DFT results

Rh2Pd3 [I4/mmm], on the lattice of Rh2Ni3 by PBEsol+DMFT → largest lasting moment of a d shell in the paramagnet 0.169 μB, largest instantaneous moment of a d shell 1.270 μB, mass enhancement of the quasiparticles 1.199
alpha-SnS, biaxially strained by -2.4% in the (010) plane by B1WC → computed band gap 1.52 eV; vs measured: unstrained SnS (Pnma): band gap 1.06 eV (single crystal, XPS and inverse photoemission)
CsNaSeF6 [P312] by DFT-HSE06 → computed band gap 5.80 eV
Cs2 Ga1 Sc1 Te4 [C2] by DFT-r2SCAN → mean electron effective mass 0.78 m_e
Cr2 Cu1 Ga2 Ni2 Ru1 [C222] by DFT-PBEsol (remark: not the ground state) → density 8.953 g/cm³, mean distance to the nearest neighbour 2.507 Å, lattice constant a 5.332 Å, lattice constant b 6.822 Å, lattice constant c 5.359 Å, mean distance from the Cr site to its 12 nearest neighbours 2.589 Å
Mo1 N2 Zn1 [P6$_{3}$/mmc] by PBEsol on HSE06 bands+SOC → electron mobility at 300 K (mean over directions) 94.19 cm²/(V s), electron mobility at 300 K (in the basal plane) 84.43 cm²/(V s), electron mobility at 300 K (along c) 113.7 cm²/(V s), hole mobility at 300 K (mean over directions) 68.79 cm²/(V s), hole mobility at 300 K (in the basal plane) 69.48 cm²/(V s), hole mobility at 300 K (along c) 67.42 cm²/(V s)
Al9 Ni2 Ti1 [P$\bar{1}$] by DFT-PBEsol → density of states within about 0.4 eV of the Fermi level 0.474 states/eV per atom, shear modulus (Hill average) 42.63 GPa, Young's modulus (Hill average) 113.2 GPa, highest zone-centre vibration of the computed cell 388.1 cm⁻¹, Poisson's ratio (Hill average) 0.328, longitudinal speed of sound in a polycrystal 6.545 km/s
Al1 Pd1 Ti1 [P6$_{3}$/mmc] by vdW-DF3-opt1 (remark: doubtful: it includes the strain energy of another functional's geometry) → formation energy -0.70 eV/atom
Ca1 Ni2 Si1 [Pmmn], same cell size and shape as BaNi$_{2}$Si by DFT-PBEsol → lowest optical phonon at the zone centre (negative if imaginary) 69.65 cm⁻¹
Al2SSe2 [Cc], +2% biaxial strain in the (010) plane by DFT-PBEsol → computed smallest direct gap 2.433 eV
Au2SnSb [R3m] by DFT-PBEsol (remark: without LO-TO splitting) → highest zone-center phonon frequency 125 cm-1
C1 K2 N4 Na2 Si1 [Cm] by DFT-r2SCAN → highest zone-centre vibration of the computed cell 1976 cm⁻¹